First-principles data

crystal	space group	system	expt.	functional	result
Te₂O₅	P2₁	-	-	HSE	calculated band gap 3.25 eV
Sr₅Mn₅O₁₃	P4/m	-	volume 12.29 Å³/atom (293 K, diffraction)	r2SCAN+rVV10	average volume per atom 12.1 Å³ per atom
Sc₂BiTe	P6₃/mmc	-	-	r²SCAN	E_surf for the lowest-energy termination of the most easily formed face 0.63 J m⁻²
AuIrSe4	P2/m	(100) surface	-	band alignment in G0W0 (on r2SCAN's bands)	IP (G0W0, most stable surface) 6.30 eV; EA (G0W0) 5.74 eV
Ba2HfO4	I4/mmm	-	-	evGW0 from r2SCAN	evGW0 direct band gap 5.74 eV
Y₂CuGe₃	Fmmm	-	-	r²SCAN	density 6.41 g/cm^3; energy relative to the most stable decomposition products 17 meV atom⁻¹; E_coh per atom 4.70 eV atom⁻¹; total DOS at the Fermi energy 0.26 per eV per atom
Ba₃Al₃N₅	P-1	-	-	HSE	calculated min. direct gap 2.94 eV; calculated band gap with SOC 2.80 eV
Ga₂BiAs	I-42d	-	-	r2SCAN+rVV10	average volume per atom 26.6 Å³ per atom
Sr₂NiScPO₃	P4/nmm	-	-	r²SCAN	shear modulus 56 GPa; elastic modulus 142 GPa
HgSnBi₂	Pmmn	-	-	r2SCAN+rVV10	density 10.53 g/cm^3; energy relative to the most stable decomposition products 95 meV atom⁻¹; E_coh per atom 2.23 eV atom⁻¹; total DOS at the Fermi energy 0.43 per eV per atom
Na2ZnGeS4	I-4	-	-	r2SCAN+rVV10	average volume per atom 22.2 Å³ per atom
Y₃GaO₆	Ia-3	non-spin-polarized	-	r²SCAN	average volume per atom 13.6 Å³ per atom